compound	space group	system	method	remark	result	observed
D022 TaPd3	-	+1.6% strain applied along the [100] axis	DFT-r2SCAN	-	cell length c 7.985 angstrom; crystallographic density D_x 13.57 g/cc; average nearest-neighbor distance ⟨d_NN⟩ 2.769 angstrom; smallest first-neighbour distance of tantalum 2.769 angstrom; maximum first-shell bond length around tantalum 2.819 angstrom; average transverse strain -0.604 %	unstrained TaPd3 (D022, I4/mmm): a = 3.88, c = 7.978 Å
sulfur(VI) oxide	P21/c	-	r2SCAN+D3(BJ)	doubtful: two programs disagree under rev-vdW-DF2	cell length c 8.819 angstrom	a = 6.2, b = 4.06, c = 9.31 Å (X-ray diffraction, on the paper's own axes)
GaAl4N5	I4/m	-4.5% strain applied along the [100] axis	DFT-HSE06	-	cell length c 4.138 angstrom; crystallographic density D_x 4.974 g/cc; average nearest-neighbor distance ⟨d_NN⟩ 1.937 angstrom; smallest first-neighbour distance of aluminum 1.919 angstrom; maximum first-shell bond length around aluminum 2.069 angstrom; average transverse strain 1.339 %	-
Ru4CuAl5	P4/mmm	+1.5% strain applied along the [100] axis	DFT-r2SCAN	-	cell length c 14.51 angstrom; crystallographic density D_x 7.524 g/cc; average nearest-neighbor distance ⟨d_NN⟩ 2.560 angstrom; smallest first-neighbour distance of copper 2.616 angstrom; maximum first-shell bond length around copper 3.060 angstrom; average transverse strain -0.472 %	-
CoIn6	P4/mmm	+2% uniaxial strain along [100]	DFT-r2SCAN	-	cell length c 8.054 angstrom; crystallographic density D_x 7.627 g/cc; average nearest-neighbor distance ⟨d_NN⟩ 2.831 angstrom; smallest first-neighbour distance of indium 2.676 angstrom; maximum first-shell bond length around indium 3.418 angstrom; average transverse strain -0.655 %	-
MgLa2Cu3Al4	P-4m2	biaxial ε_∥ = -2.4%, (100) plane	DFT-r2SCAN	-	cell length c 10.45 angstrom; crystallographic density D_x 5.174 g/cc; average nearest-neighbor distance ⟨d_NN⟩ 2.630 angstrom; smallest first-neighbour distance of aluminum 2.400 angstrom; maximum first-shell bond length around aluminum 2.685 angstrom; relative change in the (100) interplanar spacing 1.854 %	-
tetragonal CHN	I4mm	-	HSE06+D3	-	cell length c 4.251 angstrom; crystallographic density D_x 1.078 g/cc; average nearest-neighbor distance ⟨d_NN⟩ 1.105 angstrom; smallest first-neighbour distance of hydrogen 1.083 angstrom; maximum first-shell bond length around hydrogen 1.083 angstrom	c = 4.34 Å (tetragonal, 193 K)
HfGa2-type TiAl2	-	biaxial ε_∥ = -0.8%, (100) plane	DFT-r2SCAN	-	cell length c 23.95 angstrom; crystallographic density D_x 3.632 g/cc; average nearest-neighbor distance ⟨d_NN⟩ 2.712 angstrom; smallest first-neighbour distance of titanium 2.708 angstrom; maximum first-shell bond length around titanium 3.002 angstrom; relative change in the (100) interplanar spacing 0.511 %	unstrained TiAl2 (I41/amd): density = 3.512 g/cm³ (X-ray density); unstrained TiAl2 (r-TiAl2, HfGa2 type, I41/amd): a = 3.971, c = 24.313 Å
Cu2GaAlS4	I-4	-1.5% strain applied along the [110] axis	DFT-HSE06	-	cell length c 10.58 angstrom; crystallographic density D_x 3.924 g/cc; average nearest-neighbor distance ⟨d_NN⟩ 2.276 angstrom; smallest first-neighbour distance of sulfur 2.257 angstrom; maximum first-shell bond length around sulfur 2.323 angstrom; average transverse strain 0.242 %	-
Y2CoNi4Si3	P-4m2	-2% strain applied along the [100] axis	DFT-r2SCAN	-	cell length c 9.584 angstrom; crystallographic density D_x 6.332 g/cc; average nearest-neighbor distance ⟨d_NN⟩ 2.436 angstrom; smallest first-neighbour distance of yttrium 2.982 angstrom; maximum first-shell bond length around yttrium 3.124 angstrom; average transverse strain 0.580 %	-
MnPd	P4/mmm	biaxial ε_∥ = +2%, (001) plane	DFT-PBEsol	not the ground state; doubtful	cell length c 3.282 angstrom	unstrained MnPd (P4/mmm): a = 2.877, c = 3.585 Å (diffraction)
Fe3Cu4	R3	+3% biaxial strain in the (10-10) plane	DFT-PBEsol	-	cell length c 6.355 angstrom; crystallographic density D_x 8.598 g/cc; average nearest-neighbor distance ⟨d_NN⟩ 2.441 angstrom; smallest first-neighbour distance of copper 2.460 angstrom; maximum first-shell bond length around copper 2.611 angstrom; relative change in the (10-10) interplanar spacing -2.080 %	-
Cd5ZnS3Se3	P3m1	biaxial ε_∥ = -2.25%, (10-10) plane	DFT-r2SCAN	-	cell length c 20.23 angstrom; crystallographic density D_x 5.185 g/cc; average nearest-neighbor distance ⟨d_NN⟩ 2.517 angstrom; smallest first-neighbour distance of zinc 2.431 angstrom; maximum first-shell bond length around zinc 2.547 angstrom; relative change in the (10-10) interplanar spacing 2.645 %	-
YZnSn	P63/mmc	-	DFT-r2SCAN	doubtful: the k-mesh, or the interpolation on it, may be too coarse	cell length c 7.530 angstrom; smallest first-neighbour distance of yttrium 3.233 angstrom; maximum first-shell bond length around yttrium 3.233 angstrom	-
SiGe	P-6m2	biaxial ε_∥ = +0.75%, (10-10) plane	DFT-HSE06	-	cell length c 12.94 angstrom; crystallographic density D_x 3.880 g/cc; average nearest-neighbor distance ⟨d_NN⟩ 2.395 angstrom; smallest first-neighbour distance of germanium 2.399 angstrom; maximum first-shell bond length around germanium 2.490 angstrom; relative change in the (10-10) interplanar spacing -0.321 %	-
PtN2O2	R-3m	+1.2% strain applied along the [1-100] axis	r2SCAN+D3(BJ)	doubtful: two programs disagree under rev-vdW-DF2	cell length c 23.45 angstrom	-
Co3Pt5	P4/mmm	-	DFT-PBEsol	doubtful	cell length c 14.89 angstrom	-
HfRuI6	P-31m	-	r2SCAN+rVV10	-	cell length c 6.460 angstrom; crystallographic density D_x 6.034 g/cc; average nearest-neighbor distance ⟨d_NN⟩ 2.742 angstrom	-
Al3InS4F4	P3m1	-	HSE06+D3	doubtful: two programs disagree under rVV10	cell length c 5.050 angstrom	-
stannite CZGeSe	I-42m	biaxial ε_∥ = +2%, (100) plane	DFT-r2SCAN	-	cell length c 11.41 angstrom; crystallographic density D_x 5.456 g/cc; average nearest-neighbor distance ⟨d_NN⟩ 2.420 angstrom; smallest first-neighbour distance of zinc 2.487 angstrom; maximum first-shell bond length around zinc 2.487 angstrom; relative change in the (100) interplanar spacing -2.384 %	unstrained Cu2ZnGeSe4 (I-42m): c = 11.04 Å (reported as stannite, Cu/Zn disorder likely, X-ray diffraction); unstrained Cu2ZnGeSe4 (tetragonal stannite, I-42m): density = 5.54 g/cm³ (calculated from X-ray cell)
Be8CoIrAl2	P-4m2	+1% uniaxial strain along [100]	DFT-r2SCAN	-	cell length c 12.03 angstrom; crystallographic density D_x 5.693 g/cc; average nearest-neighbor distance ⟨d_NN⟩ 2.235 angstrom; smallest first-neighbour distance of aluminum 2.458 angstrom; maximum first-shell bond length around aluminum 2.653 angstrom; average transverse strain -0.123 %	-
CdZnSSe	P63mc	biaxial ε_∥ = +1%, (10-10) plane	DFT-HSE06	-	cell length c 13.52 angstrom; crystallographic density D_x 4.885 g/cc; average nearest-neighbor distance ⟨d_NN⟩ 2.434 angstrom; smallest first-neighbour distance of cadmium 2.538 angstrom; maximum first-shell bond length around cadmium 2.669 angstrom; relative change in the (10-10) interplanar spacing -0.897 %	-
chalcopyrite copper gallium ditelluride	-	+3% strain applied along the [100] axis	DFT-HSE06	-	cell length c 11.91 angstrom; crystallographic density D_x 5.777 g/cc; average nearest-neighbor distance ⟨d_NN⟩ 2.618 angstrom; smallest first-neighbour distance of tellurium 2.607 angstrom; maximum first-shell bond length around tellurium 2.650 angstrom; average transverse strain -0.985 %	unstrained CuGaTe2 (chalcopyrite, I-42d): a = 6.013, c = 11.93 Å (298 K), density = 5.99 g/cm³